| Formula | Space group | Case | Method | Calculated energy gap [eV] | observed |
|---|---|---|---|---|---|
| InCu<sub>2</sub>Sn<sub>4</sub> | R-3m, No. 166 | - | HSE06 | 0.0 | - |
| Pb2AlTaO6 | Fm-3m | -2% biaxial strain in the (001) plane | HSE06 | 3.6 | - |
| BeCu<sub>2</sub>Br<sub>4</sub> | I-42m, No. 121 | - | PBEsol+D3(BJ) | 1.4 | - |
| Cu<sub>2</sub>MgSnSSe<sub>3</sub> | Cm, No. 8 | in the unit cell of Cu<sub>2</sub>CdSnSSe<sub>3</sub> | r2SCAN+rVV10 | 0.3 | - |
| B1 ZnO | - | [111] axis strained by -1.5%, remaining dimensions unchanged | HSE06 | 2.8 | unstrained ZnO (P63mc): band gap 3.37 eV (powder, 10 K, photoluminescence) |
| LaPtP | P-6m2, No. 187 | - | WC+SOC | 0.0 | - |
| NiV<sub>2</sub>Te<sub>4</sub> | C2/m, No. 12 | - | HSE12 | 0.0 | - |
| AuSnAs | R3m, No. 160 | - | HSE06 | 1.3 | - |